Simulation summary

Formula; Symmetry; System; Theory; Volume [Å³/atom]; observed
Nb2TaIr; P4_2/mmc, no. 131; -; r2SCAN+rVV10+SOC; 16.9; -
Mg3BN3; P63/mmc; -0.8% biaxial strain in the (10-10) plane; PBEsol; 12.3; unstrained Mg3BN3 (P63/mmc): volume 12.46 Å³/atom (diffraction)
Ca4Po3Te; Pm-3m, no. 221; +3.6% biaxial strain in the (001) plane; r²SCAN; 36.4; -
HfNi6Al; P-6m2; -; r2SCAN+rVV10; 11.7; -
Ca2RhPt3; R-3m, no. 166; -; MS-B86bl; 18.4; -
SrCa2F6; P-31m, no. 162; -; r2SCAN+D3(BJ); 16.6; -
ordered ZnTe0.5Se0.5; Cm, no. 8; +0.8% biaxial strain in the (001) plane; Stillinger-Weber (force field); 33.3; -
LaGeN2F; Cmcm, no. 63; -1.6% uniaxial strain along [100]; HSE06; 15.6; -